Simulation summary

At the DFT-PBE level, CaZnSeTe (space group R3m) (at p = 6 GPa) shows a calculated Eg^dir of 1.554 eV.

At the DFT-PBEsol level, MnNi4Co5 (space group P3m1) (+3% uniaxial strain along [1-100]) shows a unit-cell parameter a of 2.500 Å, a unit-cell parameter c of 19.73 Å, a calculated density of 9.271 g/cm^3, an average nearest-neighbor distance of 2.415 Å, a shortest Co–neighbor distance in the first coordination shell of 2.371 Å and a longest Co–X distance (X = first-shell neighbor) of 2.500 Å.

At the DFT-PBE level, AuScPb2 intermetallic (space group Fm-3m) shows an average DOS within approximately ±0.2 eV of the Fermi level of 0.893 states/eV per atom, an average band velocity magnitude at EF of 4.603 10⁵ m/s, a second-order elastic constant C11 of 55.31 GPa, a second-order elastic constant C12 of 61.31 GPa and a second-order elastic constant C44 of -6.60 GPa.

According to PBE+D3(BJ), ordered InSe0.75S0.25 (space group P-3m1) (P-3m1 chemical order, 17% hetero-pairs) has a ΔHf of -0.5 eV/atom.

According to DFT-r2SCAN, TiTa5Ru6 intermetallic (space group P2/m) (at p = 3 GPa) has a unit-cell parameter a of 5.391 Å, a lattice parameter b of 4.346 Å, a unit-cell parameter c of 7.921 Å, a calculated density of 14.02 g/cm^3, an average nearest-neighbor distance of 2.633 Å and a shortest Ta–neighbor distance in the first coordination shell of 2.618 Å.

At the DFT-r2SCAN level, C40 CrSi2 shows a Hill shear modulus of 176.8 GPa, a Young's modulus (Voigt–Reuss–Hill average) of 418.2 GPa, a second-order elastic constant C11 of 455.4 GPa, a second-order elastic constant C12 of 75.00 GPa and a second-order elastic constant C13 of 115.3 GPa. As measured, it has a shear modulus of 153.3 GPa (single crystal), a Young's modulus of 354.6 GPa (single crystal), a C11 of 372.2 GPa (single crystal), a C12 of 45.3 GPa (single crystal) and a C13 of 82.6 GPa (single crystal).

At the PET-MAD-S 1.6 (machine-learned potential) level, lithium iodide (Li2I3) (space group R-3c) shows an average volume per atom of 30 A^3/atom.

At the PBE+U level, Rb2EuTl7 intermetallic (space group Cmcm) shows an average volume per atom of 36 A^3/atom.

According to DFT-r2SCAN, potassium cadmium iodide (KCdI3) (space group Pm-3m) has an average volume per atom of 42 A^3/atom.

At the DFT (LDA) level, a sheet of AuBr shows an ionization potential (IP) of 5.2 eV.

At the DFT-PBE level, PbSi2S (space group Cm) (remark: doubtful: it includes the strain energy of another functional's geometry) shows a ΔHf of 0.1 eV/atom.

At the PET-OMat-S (machine-learned potential) level, platinum palladium nickel germanide (PtPd2NiGe4) (space group Pm) ((001) in-plane biaxial strain of -2.25%) shows an average volume per atom of 16 A^3/atom.

At the DFT-PBE level, HfSi2Ge3 (space group P3m1) shows a ΔHf of 0.2 eV/atom.

At the rSCAN level, titanium nitride (TiN) shows an average DOS within approximately ±0.2 eV of the Fermi level of 0.409 states/eV per atom and an average band velocity magnitude at EF of 7.279 10⁵ m/s.

At the GW (G0W0 from LDA) level, B1 NaBr (at p = 3 GPa) shows a calculated Eg^dir of 6.890 eV. As measured, NaBr (Fm-3m) at ambient pressure has a band gap of 7.1 eV.

According to PET-OMat-S+D3(BJ) (machine-learned potential), ordered MoS0.25SeTe0.75 (space group P3m1) ((0001) in-plane biaxial strain of +2%) has a lowest optical phonon frequency at Γ (imaginary shown as negative) of 17.47 cm⁻¹.

At the PET-OMat-S (machine-learned potential) level, ordered In0.75Al0.25As (space group Cc) shows a configurational energy relative to the ordered Cm structure containing 42% unlike pairs of 0.029 meV per atom.

At the SevenNet-0 (machine-learned potential) level, Zn2Sc3AlO8 (space group R-3m) shows an average volume per atom of 12 A^3/atom.

According to DFT (LDA), hcp Cu (remark: without LO-TO splitting) has a highest Γ-point phonon frequency of 274 cm⁻¹.

According to MACE-MPA-0 (machine-learned potential), zirconium oxide (ZrO2) (space group C2/m) has an average volume per atom of 15 A^3/atom. In experiments on ZrO2 (P21/c), the volume is 11.88 Å³/atom (diffraction).

At the PBEsol+D3 level, a two-dimensional crystal of cadmium iodide (CdI2) (biaxial strain ε∥ = -1.5%) shows an ionization potential (IP) of 5.9 eV.

At the PBE0@PBE level, In2GaAlN4 (space group P3m1) (-2.4% uniaxial strain along [0001]) shows a calculated Eg^dir of 2.269 eV.

At the WC level, Ni3Pd intermetallic (space group Pmm2) shows an average DOS within approximately ±0.2 eV of the Fermi level of 1.905 states/eV per atom, an average band velocity magnitude at EF of 1.802 10⁵ m/s, a spin polarization ratio near the Fermi energy of -81.46 % and a highest spin magnetic moment among all atomic sites of 0.737 μB.

According to PBE+D3, MgZnO2 (space group P3m1) (+2% biaxial strain in the (10-10) plane, other dimensions held) (remark: doubtful) has a directionally averaged hole effective mass (harmonic mean) of 0.758 m₀.